Crystal; Symmetry; Case; measured; Method; Remark; Result
Sr2Mg5In3; P-4m2; neutral In-on-Mg antisite (site 4 of 4), 30-atom cell; -; DFT (r2SCAN); -; DOS within ~0.4 eV of EF 0.455 states/eV per atom
cubic Cs2NaYCl6 (cesium sodium yttrium chloride); Fm-3m; -; -; hybrid DFT (HSE06); -; "computed largest energy gap near the Fermi level 6.571 eV; computed ε(lowest unoccupied) − ε(highest occupied) 6.571 eV"
cubic HfWZn4; F-43m; neutral W on the Hf site, 24-atom simulation cell; -; DFT (r2SCAN); -; DOS within ~0.4 eV of EF 0.403 states/eV per atom
monoclinic Ga8PAs6Sb; Pm; neutral P on the Ga site (site 7 of 8), 32 atoms per supercell, pure elements as reference; -; DFT (PBEsol); doubtful; defect formation energy 2.03 eV
chalcopyrite ZnGeAs2; I-42d; -; band gap 1.15 eV; r2SCAN+rVV10; -; "computed largest energy gap near the Fermi level 0.586 eV; computed ε(lowest unoccupied) − ε(highest occupied) 0.586 eV"
In3GaTe3Se; Cm; -; -; DFT (r2SCAN); -; computed ε(lowest unoccupied) − ε(highest occupied) 0.000 eV
(110)-oriented tetragonal Au4Al3 surface; I4/mmm; film thickness 12.2 Å; -; r2SCAN+SOC; -; electron work function 4.73 eV
ZrBi; P4/nmm; -; -; hybrid DFT (HSE06); -; DOS within ~0.4 eV of EF 0.442 states/eV per atom
(11-20)-oriented rhombohedral MgCdSeTe surface; R3m; film thickness 6.6 Å; -; hybrid DFT (HSE06); -; VBM depth below vacuum 6.05 eV
Sr2Zn6Ga3; -; (10-10)-cut slab, about 13 Å thick, orientation given in the ordered crystal's axes, with aluminum in place of the outermost gallium; -; DFT-LDA; -; electron work function 3.03 eV
tetragonal Zr2NbPt9; P4/mmm; Cu at the Pt position (site 2 of 4), 1 in every 18 substituted; -; r2SCAN+rVV10; -; energy of substitution 1.57 eV
monoclinic Ca2Al3Si4; P2_1; neutral Al on the Ca site (18-fold site), 36-atom simulation cell; -; hybrid DFT (HSE06); -; DOS within ~0.4 eV of EF 0.283 states/eV per atom
monoclinic SiO2 (silica); P2_1/c; Ga at the Si position (site 3 of 4), 1 in every 16 substituted; -; rev-vdW-DF2; -; "total spin magnetic moment of the cell 1 Bohr magnetons; largest on-site spin moment 0.305 Bohr magnetons"
orthorhombic Ca2SnSe4; Pbam; Sb at the Se position (next to 4 Ca and 1 Sn), 1 in every 16 substituted; -; r2SCAN+SOC; doubtful: it includes the strain energy of another functional's geometry; energy of substitution 3.19 eV
trigonal Hf3Co2Ga4; P3; neutral Co vacancy defect (next to 6 Ga and 3 Hf), 27-atom simulation cell; -; r2SCAN+rVV10; -; DOS within ~0.4 eV of EF 0.443 states/eV per atom
triclinic CsPbSe3; P-1; -; -; DFT (r2SCAN); doubtful; hole effective mass mh* harmonically averaged over directions 0.961 m_0